Calculated properties

crystal  symmetry  system  theory  remark  result  measured
CaGa2Te4  Cccm  -  r²SCAN+rVV10  -  one-dimensional r.m.s. amplitude of vibration of calcium atoms at 298 K 0.143 Å; one-dimensional r.m.s. amplitude of vibration of gallium atoms at 298 K 0.114 Å; one-dimensional r.m.s. amplitude of vibration of tellurium atoms at 298 K 0.114 Å  -
SnHgS  P2₁/m  conduction-band electrons  HSE06+SOC  -  thermopower at 300 K for a doping level of 1e+18 cm⁻³ 47 uV/K; thermopower at 300 K for a doping level of 1e+19 cm⁻³ 45 uV/K; thermopower at 300 K for a doping level of 1e+20 cm⁻³ -6 uV/K; thermopower at 300 K for a doping level of 1e+21 cm⁻³ -35 uV/K  -
In₂Sr₂O₅  C2/m  calculated at 300 K  r²SCAN  -  grain-interior phonon thermal conductivity parallel to a at 100 nm grain size 4.0 W/(m·K); intragranular κ_lat along the b axis (grain size 100 nm) 4.0 W/(m·K); c-axis κph within one 100 nm crystallite 3.0 W/(m·K)  -
NiTa₄P  P4/mcc  -  r²SCAN  -  ħω_max 47 meV  -
high-temperature WLa₂O₆  -  -  r²SCAN  -  frequency of the strongest Raman-active phonon 813 cm^-1; area fraction of the most intense Raman line in per cent 9; scattering efficiency of the strongest Raman-active phonon 120 ×10⁻⁹ per cm per sr; combined scattering efficiency of all Raman-active modes 1300 ×10⁻⁹ per cm per sr; average high-frequency dielectric constant ε∞ 4.31  -
CuSc₃O  Cmcm  -  r²SCAN  -  electrical resistivity along the a axis at 300 K 70 μΩ-cm; electrical resistivity along the b axis at 300 K 270 μΩ-cm; ρc(300 K) 96 μΩ-cm  -
WC-type VN  P-6m2  -  r²SCAN  -  TCR at 300 K 0.58 % per K; resistivity ρ at T = 77 K 0.62 μΩ-cm; electrical resistivity ρ at 300 K of a 8 nm wire oriented along the most favourable of the three axes 86 μΩ-cm; current-weighted MFP at 300 K 38 nm; Drude relaxation time at 300 K 96 fs; Wiedemann–Franz estimate of κe at T = 300 K 37 W/(m·K)  -
NiYbSi₂  Cmcm  -  r²SCAN  without LO-TO splitting  highest optical phonon frequency at Γ 437 cm^-1  -
Ga₂NiZr₆  P6̄2m  -  r²SCAN  has imaginary modes  lowest phonon frequency ω_min (imaginary shown as negative) -35 cm^-1; high-frequency edge of the phonon DOS 229 cm^-1  -
CaK₃HP₂O₈  C2/m  conduction-band electrons  r²SCAN+SOC  -  thermopower at 300 K for a doping level of 1e+18 cm⁻³ -409 uV/K; thermopower at 300 K for a doping level of 1e+19 cm⁻³ -218 uV/K; thermopower at 300 K for a doping level of 1e+20 cm⁻³ -71 uV/K  -
TiHfS₄  P2/m  conduction-band electrons  HSE06+SOC  -  (S²σ/τ)_max at T = 300 K 20 ×10¹⁰ W/(m K² s); (S²σ/τ)_max at T = 600 K 57 ×10¹⁰ W/(m K² s); (S²σ/τ)_max at T = 900 K 89 ×10¹⁰ W/(m K² s)  -
ZnMgO₂  Pmc2₁  -  r²SCAN  -  temperature derivative of the conduction band minimum energy at 300 K without thermal expansion -0.21 meV/K; zero-point renormalization of the conduction band minimum at fixed lattice parameters -122 meV; fixed-lattice ΔE_CBM(300 K) -158 meV  -
calcium ferrite-type In₂SrO₄  -  calculated at 300 K  r²SCAN  -  median mean free path of heat-carrying phonons 34 nm; thermal-conductivity-weighted median phonon group velocity 2.9 km s⁻¹; median phonon scattering time for heat-carrying modes 10 ps  -
Ru₃Mo  P6₃/mmc  -  r²SCAN  -  zero-point volume expansion 0.29 % of volume; equilibrium volume at 300 K 14.07 Å³ per atom; crystal density (300 K) 11.78 g cm⁻³; static-lattice bulk modulus 318 GPa; B(0 K) 314 GPa; B(300 K) 309 GPa  -
VCrMnS₄  Cm  calculated at 300 K  r²SCAN  -  median mean free path of heat-carrying phonons 23 nm; thermal-conductivity-weighted median phonon group velocity 3.2 km s⁻¹; median phonon scattering time for heat-carrying modes 6.3 ps  -
trigonal Ge₂Sb₂Te₅  -  calculated at 300 K  r²SCAN+rVV10  -  median group velocity of heat-carrying phonons along the direction of lowest thermal conductivity 0.89 km s⁻¹; median heat-carrier lifetime in the least thermally conductive direction 11 ps  -
La3BiTe3  R-3  electrons  r²SCAN+SOC  The undoped crystal's own electrons and holes change the coefficient by 10 μV/K or more up to 10¹⁹ per cm³ at 600 K and up to 10²⁰ at 900 K, and the second set's often at heavier doping and lower temperature too. Those values hang on the gap, and on giving electrons and holes the same relaxation time. r2SCAN usually makes a gap too narrow. HSE06 gives these bands a gap of 0.49 eV  thermopower at 600 K for a doping level of 1e+18 cm⁻³ -164 uV/K; thermopower at 600 K for a doping level of 1e+19 cm⁻³ -336 uV/K; thermopower at 600 K for a doping level of 1e+20 cm⁻³ -188 uV/K; thermopower at 600 K for a doping level of 1e+21 cm⁻³ -64 uV/K  -
Li6O(PO4)Cl  F-43m  holes  HSE06+SOC  The holes are so heavy that they may hop rather than move in bands, which the calculation assumes  (S²σ/τ)_max at T = 300 K 3.4 ×10¹⁰ W/(m K² s); (S²σ/τ)_max at T = 600 K 3.7 ×10¹⁰ W/(m K² s); (S²σ/τ)_max at T = 900 K 4.2 ×10¹⁰ W/(m K² s)  -
RaAsF  Cmcm  -  r²SCAN+rVV10  -  V/N 25.3 Å³ per atom  -
MnBaO₃  P6₃cm  -  r²SCAN+U  -  high-frequency edge of the phonon DOS 684 cm^-1; highest zone-center longitudinal optical phonon frequency 676 cm^-1; phonon band centre 342 cm^-1; Debye temperature from the mean phonon frequency 656 K; widest phononic band gap 0 cm^-1; ZPE 63.6 meV atom⁻¹  MnBaO3 (15R hexagonal perovskite, R-3m): Debye temperature = 358 K (ceramic, calorimetric, relaxation calorimetry)
CeB₂O₄Cl  P1̄  -  r²SCAN+U  -  one-dimensional r.m.s. amplitude of vibration of cerium atoms at 298 K 0.079 Å; one-dimensional r.m.s. amplitude of vibration of boron atoms at 298 K 0.083 Å; one-dimensional r.m.s. amplitude of vibration of oxygen atoms at 298 K 0.097 Å; one-dimensional r.m.s. amplitude of vibration of chlorine atoms at 298 K 0.122 Å  -
tetragonal InTlTe₂  I4/mcm  hole-type charge carriers  r²SCAN+SOC  The undoped crystal's own electrons and holes change the coefficient by 10 μV/K or more up to 10¹⁸ per cm³ at 600 K and up to 10¹⁹ at 900 K, and the second set's often at heavier doping and lower temperature too. Those values hang on the gap, and on giving electrons and holes the same relaxation time. r2SCAN usually makes a gap too narrow. HSE06 gives these bands a gap of 0.84 eV  max. power factor/τ (Seebeck magnitude ≥ 100 μV/K, T = 300 K) 3.3 ×10¹⁰ W/(m K² s); max. power factor/τ (Seebeck magnitude ≥ 100 μV/K, T = 600 K) 8.4 ×10¹⁰ W/(m K² s); max. power factor/τ (Seebeck magnitude ≥ 100 μV/K, T = 900 K) 17 ×10¹⁰ W/(m K² s)  -
AgRb₂BrF₈  Immm  -  r²SCAN  -  specific isochoric heat capacity cv at T = 298 K 0.516 J/g·K  -
PdK₂F₆  P3̄m1  -  r²SCAN  without LO-TO splitting  highest optical phonon frequency at Γ 591 cm^-1  -
AuCN  P6mm  -  r²SCAN  -  ordinary index of refraction no (E ⊥ c) 2.500; refractive index for light polarized along the c axis 2.510  -
InSmBa₃S₆  R3̄c  -  r²SCAN+rVV10  without LO-TO splitting  highest optical phonon frequency at Γ 314 cm^-1  -
orthorhombic TiY₂O₅  -  -  r²SCAN  -  high-frequency edge of the phonon DOS 884 cm^-1; highest zone-center longitudinal optical phonon frequency 884 cm^-1; phonon band centre 359 cm^-1; Debye temperature from the mean phonon frequency 688 K; widest phononic band gap 49 cm^-1; ZPE 66.7 meV atom⁻¹  -
SnB2O3F2  P31m  -  r²SCAN+rVV10  -  phonon free energy at 50 K 100 meV atom⁻¹; phonon free energy at 100 K 98 meV atom⁻¹; phonon free energy at 200 K 91 meV atom⁻¹; phonon free energy at 298 K 79 meV atom⁻¹; phonon free energy at 600 K 11 meV atom⁻¹; phonon free energy at 1000 K -129 meV atom⁻¹  -
Ni₄W  I4/m  -  r²SCAN  -  V/N 11.4 Å³ per atom  volume = 11.67 Å³/atom (diffraction)
SrCuScS3  Cmcm  at 300 K  r²SCAN  -  median speed of heat-carrying phonons along the highest-κ direction 2.4 km s⁻¹; median phonon lifetime (heat-carrying modes, κ_max direction) 5.0 ps  -
InGeSe  R3̄m  calculated at 600 K  r²SCAN+rVV10  -  median group velocity of heat-carrying phonons along the direction of lowest thermal conductivity 0.89 km s⁻¹; median heat-carrier lifetime in the least thermally conductive direction 47 ps  -
CaB₂C₂  I4/mcm  hole-type charge carriers  r²SCAN+SOC  The undoped crystal's own electrons and holes change the coefficient by 10 μV/K or more up to 10¹⁸ per cm³ at 600 K and up to 10¹⁹ at 900 K, and the second set's often at heavier doping and lower temperature too. Those values hang on the gap, and on giving electrons and holes the same relaxation time. r2SCAN usually makes a gap too narrow. HSE06 gives these bands a gap of 0.98 eV  (S²σ/τ)_max at T = 300 K 21 ×10¹⁰ W/(m K² s); (S²σ/τ)_max at T = 600 K 78 ×10¹⁰ W/(m K² s); (S²σ/τ)_max at T = 900 K 140 ×10¹⁰ W/(m K² s)  -